{"compound": "ordered Mg0.5Zn0.5O", "space_group": "#31", "system": "-1% uniaxial deformation along [010]", "method": "WC", "calculated energy gap [eV]": 1.7, "experimental value": "Mg0.5Zn0.5O (alloy, P63mc): band gap = 4.5 eV (film)"}
{"compound": "AlB3P4", "space_group": "#215", "system": "+1.5% uniaxial deformation along [111], cell otherwise fixed", "method": "B3PW91", "calculated energy gap [eV]": 2.2}